S<sub>3</sub>Sb<sub>2</sub> in R-3m was studied in PBE+D3(BJ), where its elastic constant C33 equals 41.23 GPa, its elastic constant C44 equals 23.88 GPa and its Poisson's ratio (Hill average) equals 0.230. Within rev-vdW-DF2, H<sub>4</sub>O<sub>5</sub>Zn<sub>3</sub> in P-3m1 is found to have an elastic constant C33 of 80.27 GPa, an elastic constant C44 of 21.66 GPa and a Poisson's ratio (Hill average) of 0.298. Within DFT-LDA, hexagonal AlGaIn₂O₆ in P-6m2 is found to have an elastic constant C33 of 321.6 GPa, an elastic constant C44 of 108.2 GPa, a Poisson's ratio (Hill average) of 0.314, a longitudinal speed of sound in a polycrystal of 7.109 km/s, a transverse speed of sound in a polycrystal of 3.704 km/s and an elastic Debye temperature of 556.3 K. Within DFT-LDA, GaN<sub>2</sub>Sc in P3m1 is found to have an elastic constant C33 of 202.8 GPa, an elastic constant C44 of 54.74 GPa, a Poisson's ratio (Hill average) of 0.341, a longitudinal speed of sound in a polycrystal of 7.215 km/s, a transverse speed of sound in a polycrystal of 3.541 km/s and an elastic Debye temperature of 510.7 K. wurtzite AlSb was studied in GGA-PBE, where its elastic constant C33 equals 104.5 GPa, its elastic constant C44 equals 22.99 GPa, its Poisson's ratio (Hill average) equals 0.261, its Vickers hardness (empirical estimate) equals 4.255 GPa, its longitudinal speed of sound in a polycrystal equals 4.617 km/s and its transverse speed of sound in a polycrystal equals 2.627 km/s. When AlSb (F-43m) is measured, the Poisson's ratio is 0.268 (isotropic average of measured elastic constants), the longitudinal speed of sound is 4.85 km/s (298 K) and the transverse speed of sound is 2.84 km/s. When AlSb (zincblende, F-43m) is measured, the Knoop hardness is 4.05 GPa (300 K). wurtzite GaAs in P63mc was studied in DFT-LDA, where its elastic constant C33 equals 163.2 GPa, its elastic constant C44 equals 36.93 GPa, its Poisson's ratio (Hill average) equals 0.244, its Vickers hardness (empirical estimate) equals 6.854 GPa, its longitudinal speed of sound in a polycrystal equals 4.976 km/s and its transverse speed of sound in a polycrystal equals 2.896 km/s. As measured, GaAs (F-43m) has a Poisson's ratio of 0.24, a Knoop hardness of 750 kgf/mm² (300 K), a longitudinal speed of sound of 5.09 km/s (298 K) and a transverse speed of sound of 3.35 km/s (single crystal, 300 K, piezoelectrically active shear mode). Cd<sub>2</sub>Te<sub>3</sub>Zn in P3m1 was studied in r²SCAN, where its elastic constant C33 equals 78.39 GPa, its elastic constant C44 equals 14.57 GPa, its Poisson's ratio (Hill average) equals 0.327, its longitudinal speed of sound in a polycrystal equals 3.385 km/s, its transverse speed of sound in a polycrystal equals 1.718 km/s and its elastic Debye temperature equals 179.1 K. Within GGA-PBE, GaIn<sub>4</sub>P<sub>5</sub> in I-4m2 is found to have an elastic constant C33 of 93.50 GPa, an elastic constant C44 of 44.03 GPa, a Poisson's ratio (Hill average) of 0.269, a Vickers hardness (empirical estimate) of 5.117 GPa, a longitudinal speed of sound in a polycrystal of 4.888 km/s and a transverse speed of sound in a polycrystal of 2.747 km/s. Within DFT-LDA, wurtzite GaN (in the unit cell of AlN) is found to have an elastic constant C33 of 500.9 GPa, an elastic constant C44 of 93.37 GPa, a Poisson's ratio (Hill average) of 0.339, a longitudinal speed of sound in a polycrystal of 8.064 km/s, a transverse speed of sound in a polycrystal of 3.981 km/s and an elastic Debye temperature of 614.5 K. In the lab, unstrained GaN (P63mc) shows a C33 of 400 GPa (298 K), a Poisson's ratio of 0.18 (single crystal, 298 K), a transverse speed of sound of 4.444 km/s (single crystal, average of measured single-crystal elastic constants) and a Debye temperature of 600 K (298 K). In the lab, unstrained GaN (wurtzite, P63mc) shows a C44 of 105 GPa and a longitudinal speed of sound of 8 km/s. AsB in P-6m2 was studied in GFN1-xTB (tight binding), where its elastic constant C33 equals 24.22 GPa and its elastic constant C44 equals 1.83 GPa. GeO<sub>6</sub>SnZn<sub>2</sub> in R3 was studied in GGA-PBE, where its elastic constant C33 equals 262.6 GPa, its elastic constant C44 equals 73.94 GPa, its Poisson's ratio (Hill average) equals 0.301, its longitudinal speed of sound in a polycrystal equals 6.705 km/s, its transverse speed of sound in a polycrystal equals 3.576 km/s and its elastic Debye temperature equals 538.0 K. BaNbS<sub>3</sub> in P6<sub>3</sub>/mmc was studied in GGA-PBEsol, where its elastic constant C33 equals 159.4 GPa, its elastic constant C44 equals 3.58 GPa and its Poisson's ratio (Hill average) equals 0.374. 4H-SZn in P6<sub>3</sub>mc (initial space group P63mc, form 2) was studied in GGA-PBEsol, where its elastic constant C33 equals 144.6 GPa, its elastic constant C44 equals 29.37 GPa and its energy relative to the P63mc (form 1) structure equals 0.44 meV/atom. Within GGA-PBE, GeSn in R-3m is found to have an elastic constant C33 of 84.47 GPa and an elastic constant C44 of 21.99 GPa. Ag<sub>2</sub>K<sub>2</sub>SeTe in P4mm was studied in GGA-PBEsol, where its elastic constant C33 equals 44.14 GPa and its elastic constant C44 equals 11.13 GPa. MoS<sub>4</sub>Ti in P-6m2 was studied in GFN1-xTB (tight binding) (remark: doubtful: it relaxed to a cell whose proportions differ from the given one's by over 8%), where its elastic constant C33 equals 80.28 GPa, its elastic constant C44 equals 3.81 GPa and its Poisson's ratio (Hill average) equals 0.345.